Simulation summary

GGA-PBEsol run on rhombohedral CsHF2 (R-3m) finished: lowest zone-center optical phonon frequency (negative if imaginary) = 89.69 cm^-1, average electronic part of the relative permittivity = 1.860, long-wavelength index of refraction (isotropic average) = 1.364, optical birefringence (extraordinary minus ordinary) = 0.018
r²SCAN run on tetragonal ZnAg2SiTe4 (I-4) finished: hole conductivity effective mass (directional harmonic mean) = 0.241 m0
HSE run on RbK2InCl4 (P2/m), +0.75% biaxial strain in the (001) plane finished: calculated direct gap Eg,dir = 4.417 eV
HSEsol+SOC run on tetragonal AlIr2Ti (I4/mmm) finished: atomic volume = 14 Å^3/atom
rMS-RPBEl run on trigonal Al3GaN2As2 (P3m1) finished: ΔHf = -0.3 eV per atom
GGA-PBEsol run on monoclinic Ga4La4O4Se3S5 (Pm) finished: εs = 23
TASK run on tetragonal Cd4Sr (I4/mmm), fixed SrIn4 cell finished: mean density of states in a window of roughly ±0.2 eV centred on EF = 0.513 states/eV per atom
GGA-PBEsol run on tetragonal TaKN2 (I-42d) finished: calculated band gap = 2.7 eV; vs experiment: TaKN2 (Pbca): band gap = 2.5 eV (powder, diffuse reflectance)